Simulation summary

alpha-ThSi2-type LaSi2 by PBE+D3 → volume 20.9 Å³ per atom
B35 FeGe by r²SCAN+D3 → volume 14.4 Å³ per atom; vs observed: FeGe (P213): volume = 12.89 Å³/atom (diffraction)
Tl3AsSe3 (space group R3m, No. 160) by optB88-vdW → volume 29.9 Å³ per atom; vs observed: volume = 28.50 Å³/atom (diffraction)
Pb (space group Fm-3m, No. 225) by optB86b-vdW → lattice constant a 4.979 Å; vs observed: a = 4.95 Å (cF4, 298 K)
Cs3As (space group P63cm, No. 185) by B3LYP → computed least direct gap 0.74 eV
rock salt YS by r2SCAN meta-GGA → volume 21.1 Å³ per atom; vs observed: volume = 20.65 Å³/atom (diffraction)
CeMoO4Cl (space group Pc, No. 7) by revPBE → formation energy -2.35 eV per atom
MnGa4 (space group Im-3m, No. 229) by LAK → formation energy -0.06 eV per atom